Computed values

Q: What does r²SCAN give for LiSc2TaO6 in P21/c?
A: The calculated band gap Eg is 4.42 eV.

Task: estimate the HSE result for monoclinic Hf₂ZrSeS₅ in Cm.
Answer: calculated band gap Eg 1.59 eV

Q: What does r²SCAN give for trigonal Ca₃Mg₂Cu₂As₄ in P3̄m1?
A: The calculated band gap Eg is 0.57 eV.

Task: estimate the PBE0 result for CaZnGa4O8 in F-43m.
Answer: calculated band gap Eg 4.93 eV

Task: estimate the r2SCAN+D3(BJ) result for Ba6InGaO10 in I-42m (+1.5% biaxial strain in the (001) plane).
Answer: calculated band gap Eg 0.00 eV

Q: What does GGA-PBEsol give for trigonal ordered Ga₀.₂₅Al₀.₇₅N in P3m1 (at 15 GPa)?
A: The calculated band gap Eg is 3.79 eV.
Experimentally, Ga0.25Al0.75N (alloy, wurtzite, P63mc) has a band gap of 5.25 eV (film, 300 K, deep-UV photoluminescence).

Task: estimate the LDA result for orthorhombic LaReSi₂ in Cmcm (on the lattice of LaMnSi2).
Answer: calculated band gap Eg 0.00 eV

Task: estimate the HSE result for PbBiO2Cl in Cmcm.
Answer: calculated band gap Eg 3.09 eV
Measurements on it find an optical gap of 2.45 eV (at an unstated temperature, by diffuse reflectance, on a powder).

Q: What does HSE give for rock-salt niobium monocarbide (+1.8% shear strain between [110] and [001])?
A: The calculated band gap Eg is 0.00 eV.
Measurements on unstrained NbC (NaCl type, Fm-3m) find a band gap of 0 eV (a metal, no gap).

Task: estimate the ωB97X result for monoclinic SbBiTeSe₂ in Cm.
Answer: calculated band gap Eg 4.50 eV
In the lab, SbBiTeSe2 (phase not stated) shows a band gap of 0.3 eV (single crystal, approximate, bulk gap of topological insulator).

Task: estimate the CAM-B3LYP result for tetragonal Ag₂ScBO₄ in I4̄ (+1.2% shear strain between [100] and [001]).
Answer: calculated band gap Eg 5.55 eV

Q: What does AM05 give for rhombohedral Ti₂PtNiGe₂ in R3m (+1% uniaxial strain along [0001])?
A: The calculated band gap Eg is 0.76 eV.

Q: What does M08-HX give for BeS in P42/mnm?
A: The calculated band gap Eg is 6.49 eV.
In experiments on BeS (F-43m), the band gap is 5.5 eV.

Q: What does HSE give for tetragonal YAu₂Si₂ in I4/mmm (on the lattice of YFe2Si2)?
A: The calculated band gap Eg is 0.00 eV.

Q: What does HSE give for trigonal CoNiSn₂ in P3̄m1?
A: The calculated band gap Eg is 0.00 eV.

Q: What does HISS give for monoclinic Sn₇Ge₆PbSi₂ in Pm?
A: The calculated band gap Eg is 0.00 eV.

Q: What does LDA give for monoclinic GaAlS₂Se in Cm (-0.5% biaxial strain in the (100) plane)?
A: The calculated band gap Eg is 1.69 eV.

Task: estimate the HSE result for TbSF in P4/nmm.
Answer: calculated band gap Eg 0.00 eV

Task: estimate the HSEsol result for tetragonal RuPtAl₂ in P4/mmm.
Answer: calculated band gap Eg 0.00 eV

Task: estimate the HSE result for moganite (silica) (+1.5% biaxial strain in the (010) plane, other dimensions held).
Answer: calculated band gap Eg 7.65 eV
In experiments on unstrained SiO2 (phase not stated), the band gap is 9.0 eV (300 K).

Q: What does LDA give for trigonal Os₃As₂ in P3̄m1?
A: The calculated band gap Eg is 0.00 eV.

Q: What does HSE give for cubic ReRhCoSi in F4̄3m?
A: The calculated band gap Eg is 0.00 eV.

Task: estimate the DD-r2SCANH+SOC result for Bi3InSe6 in R3m (remark: doubtful: the k-points may have missed a band edge, or a crossing of bands).
Answer: calculated band gap Eg 0.43 eV
Measurements on Bi1.5In0.5Se3 (alloy, R-3m) find a band gap of 0.6 eV (film, optical).

Task: estimate the BLYP result for cubic zirconium ditelluride in Fd3̄m.
Answer: calculated band gap Eg 0.00 eV